Q: What does DFT-LDA give for 8H-zinc sulfide (P63mc, hexagonal) (-1.2% equibiaxial strain in (11-20))?
A: The electron band mass is 0.16 m₀.
In experiments on unstrained ZnS (phase not stated), the electron mass is 0.28 m_e (300 K).

Task: estimate the DFT (PBEsol) result for PbSiGe2 (Pmm2, orthorhombic).
Answer: bulk modulus K 55 GPa

Q: What does HSE06 hybrid DFT give for ordered SnS0.2Te0.8 (Imm2, orthorhombic)?
A: The computed electronic band gap is 0.39 eV.

Task: estimate the mBEEF result for NaMg3CdP3 (Pmm2).
Answer: E_f -0.53 eV atom⁻¹

Q: What does rVV10 give for C4Br2F6Te (C2/c) (at 3 GPa)?
A: The computed lowest direct bandgap is 2.011 eV.

Task: estimate the HSE06+D3(BJ) result for C10H4N2S2 (P-1) (at 4 GPa) (remark: without LO-TO splitting).
Answer: top zone-centre optical mode 3272 cm^-1

Task: estimate the HSE06 hybrid DFT result for Ca3SiO (Pnma, orthorhombic) (-0.75% uniaxial deformation along [100]).
Answer: computed electronic band gap 0.64 eV
In the lab, unstrained Ca3SiO (Pnma) shows a band gap of 0.87 eV (powder, diffuse reflectance).

Task: estimate the r2SCAN+D3(BJ) result for Sr3Sb2O4Te2 (R-3m, rhombohedral).
Answer: hole conductivity effective mass (directional harmonic mean) 0.277 m₀

Q: What does r2SCAN meta-GGA give for Sc3CuO (Cmcm, orthorhombic) (-1% uniaxial deformation along [100])?
A: The density of electronic states g(E) within roughly 0.2 eV on either side of the Fermi level is 0.826 states/eV per atom, the strain energy per atom is 0.827 meV/atom and the uniaxial stress (tension positive) is -1.571 GPa.

Task: estimate the r2SCAN-L result for VTa2Si2 (P4/mbm, tetragonal).
Answer: density of electronic states g(E) within roughly 0.2 eV on either side of the Fermi level 0.675 states/eV per atom

Q: What does RS-DDH give for C18H4Cl4As4S4 (P-1) (at 1 GPa)?
A: The computed electronic band gap is 1.91 eV.

Task: estimate the HSEsol+SOC result for SnZn2SeS2 (C2/m, monoclinic) (cell parameters taken from SnNi2SeS2).
Answer: computed electronic band gap 0.00 eV

Q: What does DFT (PBEsol) give for Mo6Pt7 (R-3m, rhombohedral)?
A: The density of electronic states g(E) within roughly 0.4 eV on either side of the Fermi level is 0.886 states/eV per atom.

Task: estimate the HSE06+D3 result for InGeTe3 (R-3, rhombohedral) ((0001) plane strained biaxially by -4.5%, remaining dimensions unchanged).
Answer: average nearest-neighbor distance 2.589 Å, shortest Te–neighbor distance in the first coordination shell 2.533 Å and longest Te bond length in the first coordination shell 2.533 Å

Task: estimate the PET-MAD-S 1.6 (machine-learned potential) result for Pb2Cd3S4Se (R3m, rhombohedral).
Answer: E_f -0.67 eV atom⁻¹

Q: What does r2SCAN meta-GGA give for RhPd4Zn5 (P4/mmm, tetragonal)?
A: The E_f is -0.57 eV atom⁻¹.